Calculated properties

formula & symmetry & case & functional & remark & result & expt. \\
\hline
marcasite FeS₂ & Pnnm & uniaxially strained by -1.2% along [010] & PBEsol & - & me* 1.48 m_e & - \\
Sn4SbAs2 & P1 & - & HSE06 & - & average volume per atom 30.2 Å³ per atom & - \\
Zn₂MgRb₂S₄ & C2/m & - & PBEsol & - & VRH shear modulus G 20.73 GPa; Young's modulus E in the Hill approximation 52.26 GPa; isotropic Poisson ratio (VRH) 0.261; speed of sound (longitudinal, polycrystalline) 4.173 km s⁻¹; transverse elastic wave velocity in the polycrystal 2.374 km s⁻¹ & - \\
Ni₄PdMn₃ & Pmm2 & - & r2SCAN & not the ground state; doubtful & average volume per atom 12.7 Å³ per atom & - \\
SbCl₅ & P2₁/c & under 4 GPa & HSE06+D3(BJ) & - & computed Eg 2.90 eV & - \\
C₂H₁₂Ga₂N₂ & P2₁/c & under 1 GPa & rVV10 & - & average volume per atom 8.8 Å³ per atom & - \\
Ag3Ni3Al & R3m & - & EAM (force field) & - & elastic tensor component C44 33.23 GPa; isotropic Poisson ratio (VRH) 0.355; speed of sound (longitudinal, polycrystalline) 4.417 km s⁻¹; transverse elastic wave velocity in the polycrystal 2.093 km s⁻¹; ΘD (elastic) 285.6 K & - \\
AlAuSc₂ & P4/mmm & - & HSE06 & - & lowest optical phonon frequency at Γ (imaginary shown as negative) 100.3 cm⁻¹ & - \\
Ni₄TiS₄ & I4̄2m & - & SevenNet-l3i5 (machine-learned potential) & - & lowest optical phonon frequency at Γ (imaginary shown as negative) 52.65 cm⁻¹ & - \\
Mn₃Si₂Te₆ & P3̄1c & under 1.5 GPa & PBEsol & not the ground state & average volume per atom 23.9 Å³ per atom & - \\
InAgAu₂Co & P3m1 & - & vdW-DF & - & net magnetization 0.24 μB/atom & - \\
BiYRbH & R3m & - & r2SCAN & - & VRH shear modulus G 6.63 GPa; Young's modulus E in the Hill approximation 17.63 GPa; elastic tensor component C11 28.63 GPa; elastic tensor component C12 16.00 GPa; elastic tensor component C13 10.08 GPa & - \\
skippenite (Bi2Se2Te) & R-3m & +1.5% biaxial strain in the (11-20) plane & r2SCAN+D3(BJ) & - & average volume per atom 31.5 Å³ per atom & unstrained Bi2Se2Te (R-3m): volume = 29.43 Å³/atom (diffraction) \\
PtSnHfTe₆ & P3m1 & under 1.5 GPa & rev-vdW-DF2 & - & average volume per atom 28.1 Å³ per atom & - \\
RbPH & P1 & - & r2SCAN & - & direction-averaged hole mass mh (harmonic mean) 2.239 m_e; VRH shear modulus G 4.12 GPa; Young's modulus E in the Hill approximation 11.10 GPa; isotropic Poisson ratio (VRH) 0.345; speed of sound (longitudinal, polycrystalline) 2.773 km s⁻¹ & - \\
TiZr2Cu & P4mm & on the lattice of TiMo2Cu & r2SCAN & - & mean density of states in a window of roughly ±0.2 eV centred on EF 1.074 states/eV per atom; mean magnitude of the group velocity on the Fermi surface 3.271 10⁵ m/s & - \\
Sr₄SeTe₃ & Cmmm & - & PBEsol & - & average volume per atom 34.5 Å³ per atom & - \\
Ti4Ir2Si3Ge & Imma & - & r2SCAN+SOC & doubtful: it includes the strain energy of another functional's geometry & heat of formation -0.89 eV per atom & - \\
Zn₂PdY₃ & P4/mmm & uniaxially strained by -1.2% along [001] & r2SCAN & - & ⟨ε⊥⟩ 0.374 % & - \\
YInPt2O7 & Imma & - & PBEsol & without LO-TO splitting & maximum zone-center phonon frequency (no LO-TO splitting) 707 cm⁻¹ & - \\
Ir₃FeHf₂ & Cmmm & - & LDA & - & computed Eg 0.00 eV & - \\
WTe₂ & P6₃mc & using the PtTe₂ cell parameters & r2SCAN+rVV10 & doubtful: the average over energy may be far from the value at the Fermi level itself, and can even change the other way & mean density of states in a window of roughly ±0.2 eV centred on EF 0.636 states/eV per atom & - \\
Cu₃TlSe₂ & C2/m & under biaxial strain of -1.5% in the (001) plane & HSE06 & - & lattice parameter a 15.01 Å; lattice constant b 3.948 Å; unit-cell edge length c 8.716 Å; ρ_calc 7.618 g/cc; mean NN distance 2.557 Å; distance from selenium to the closest atom in its first coordination shell 2.385 Å & - \\
Pd₄ScCa₂Ge₃ & P4̄m2 & - & MACE-MPA-0 (machine-learned potential) & - & VRH shear modulus G 22.73 GPa; Young's modulus E in the Hill approximation 62.15 GPa; elastic tensor component C11 97.75 GPa; elastic tensor component C12 56.04 GPa; elastic tensor component C13 72.37 GPa; elastic tensor component C33 115.8 GPa & - \\